GGA-PBE gives WMo₃S₄Se₄ [P3m1] (+2.4% isotropic strain within the (0001) plane) a computed lowest direct bandgap of 1.075 eV. HSE predicts that ordered Si₀.₅Ge₀.₅ [P3m1] (biaxially strained by +3% in the (0001) plane, cell otherwise fixed) has a computed lowest direct bandgap of 0.650 eV. r²SCAN predicts that GaYP₂ [P3m1] has a computed lowest direct bandgap of 1.377 eV. GGA-PBEsol predicts that delafossite AgInO₂ [R3̄m] has a computed lowest direct bandgap of 0.999 eV. In the lab, it shows a smallest direct gap of 3.0 eV (3-layer polytype, powder, diffuse reflectance).